DFT results

LiHC2O4·H2O (P1)
functional: G₀W₀@r2SCAN
smallest direct quasiparticle gap from G0W0 on top of r2SCAN: 7.44 eV
r2SCAN-based G0W0 direct–fundamental gap difference: 0.11 eV

NaBeP (sodium beryllium phosphide) (P4/nmm), start: r²SCAN
functional: G₀W₀@r2SCAN
smallest direct quasiparticle gap from G0W0 on top of r2SCAN: 2.79 eV
r2SCAN-based G0W0 direct–fundamental gap difference: 0.07 eV

CsInSn2Se6 (cesium indium tin selenide) (P1), start: r²SCAN
functional: G₀W₀@r2SCAN
smallest direct quasiparticle gap from G0W0 on top of r2SCAN: 2.64 eV
r2SCAN-based G0W0 direct–fundamental gap difference: 0.00 eV

Cs2PtI6 (Fm-3m), start: r²SCAN
functional: G₀W₀@r2SCAN
smallest direct quasiparticle gap from G0W0 on top of r2SCAN: 1.85 eV
r2SCAN-based G0W0 direct–fundamental gap difference: 0.00 eV
lab value: optical gap 1.3 eV (powder, UV-vis-NIR with integrating sphere)